First-principles data

C49 hafnium digermanide, +0.5% biaxial strain in the (001) plane; LAK; electronic DOS in a window of about ±0.2 eV centered on the Fermi energy: 0.271 states/eV per atom
MoZrN2 [P-6m2, No. 187], at 7.5 GPa; DFT-LDA; electronic DOS in a window of about ±0.2 eV centered on the Fermi energy: 0.550 states/eV per atom
ReSnS4 [P3m1, No. 156]; rev-vdW-DF2; electronic DOS in a window of about ±0.2 eV centered on the Fermi energy: 0.435 states/eV per atom; spin polarisation near the Fermi level: 71.73 %; maximum local spin moment: 0.769 μ_B
Al4N3As [Amm2, No. 38]; DFT (PBE); electronic DOS in a window of about ±0.2 eV centered on the Fermi energy: 0.097 states/eV per atom
Hf4ZrCN4 [R3m], +2% biaxial strain in the (0001) plane, other dimensions held; DFT-LDA; electronic DOS in a window of about ±0.2 eV centered on the Fermi energy: 0.315 states/eV per atom
TiRu [Pm-3m, No. 221], on the lattice of RuAl; PBEsol+SOC; electronic DOS in a window of about ±0.2 eV centered on the Fermi energy: 0.251 states/eV per atom; mean Fermi speed: 7.886 10⁵ m/s
Cd2SeTe [R-3m]; DFT (PBE); electronic DOS in a window of about ±0.2 eV centered on the Fermi energy: 0.313 states/eV per atom; mean Fermi speed: 4.506 10⁵ m/s
MnP-type nickel monosilicide, +2.25% shear strain between [100] and [001]; DFT (PBE) (remark: doubtful: the k-mesh, or the interpolation on it, may be too coarse); electronic DOS in a window of about ±0.2 eV centered on the Fermi energy: 0.287 states/eV per atom
Ni2Pd5Co3 [P3m1, No. 156], at 5 GPa; DFT (PBE); electronic DOS in a window of about ±0.2 eV centered on the Fermi energy: 1.319 states/eV per atom; spin polarisation near the Fermi level: -67.28 %; maximum local spin moment: 1.994 μ_B
LaFeO3 [Pm-3m]; DFT (r2SCAN); electronic DOS in a window of about ±0.2 eV centered on the Fermi energy: 0.307 states/eV per atom; spin polarisation near the Fermi level: -38.02 %; maximum local spin moment: 3.601 μ_B [observed: LaFeO3 (orthorhombic perovskite, Pnma): ordered moment 4.6 μB (for Fe)]
hafnium(III) chloride [P63/mcm, No. 193], at 0.5 GPa; DFT-LDA (remark: doubtful); electronic DOS in a window of about ±0.2 eV centered on the Fermi energy: 0.370 states/eV per atom
Ti6BC3 [Amm2, No. 38]; DFT-LDA; electronic DOS in a window of about ±0.2 eV centered on the Fermi energy: 0.742 states/eV per atom
NbSeTe [P63mc], on the lattice of MoSeTe; rev-vdW-DF2; electronic DOS in a window of about ±0.2 eV centered on the Fermi energy: 1.202 states/eV per atom
RhFeO4, ultrathin sheet, on the lattice of FeCoO4; DFT (PBEsol); electronic DOS in a window of about ±0.2 eV centered on the Fermi energy: 0.652 states/eV per atom; spin polarisation near the Fermi level: -55.76 %; maximum local spin moment: 1.941 μ_B
MoZr4N5 [R-3m, No. 166], on the lattice of Ti4MoN5; DFT (PBE); electronic DOS in a window of about ±0.2 eV centered on the Fermi energy: 0.319 states/eV per atom
B2 CdCa [Pm-3m, No. 221]; DFT (PBEsol); electronic DOS in a window of about ±0.2 eV centered on the Fermi energy: 0.640 states/eV per atom; mean Fermi speed: 7.037 10⁵ m/s; melting temperature: 1013 K